Computed values

PW91 predicts that Cu2Mg in Fd-3m, cubic has a volume of 14.6 Å³ per atom. As measured, Cu2Mg (Fd-3m) has a volume of 14.42 Å³/atom (diffraction). RPBE gives C in Fd-3m, cubic (+1.6% uniaxial strain along [001]) an energy relative to the unstrained cell of 4.453 meV/atom and a uniaxial stress, positive in tension of 15.85 GPa. r2SCAN predicts that TaWSi4 in P4/mmm has a volume of 13.9 Å³ per atom. PBEsol gives ZrRuN in P4/nmm (remark: doubtful: the cell is unstable against strain in DFT) an elastic constant C11 of 124.6 GPa, an elastic constant C12 of 317.8 GPa, an elastic constant C13 of 74.54 GPa, an elastic constant C33 of 219.2 GPa and an elastic constant C44 of 60.00 GPa. PET-MAD-S 1.6 (machine-learned potential) gives AsB3N2 in I-4m2, tetragonal (+1.6% biaxial strain in the (001) plane) a volume of 8.2 Å³ per atom. PBEsol+SOC gives BGaPSb in P3m1, trigonal a hole mass (harmonic mean over directions) of 0.233 m_e. BLYP gives AlN2Sc in C2/m, monoclinic a hole mass (harmonic mean over directions) of 0.484 m_e. PBEsol gives NVW in P4/nmm, tetragonal a density of states within about 0.2 eV of the Fermi level of 0.438 states/eV per atom, a shear modulus (Hill average) of 162.2 GPa, a Young's modulus (Hill average) of 417.2 GPa, an elastic constant C11 of 577.3 GPa, an elastic constant C12 of 284.7 GPa and an elastic constant C13 of 172.0 GPa.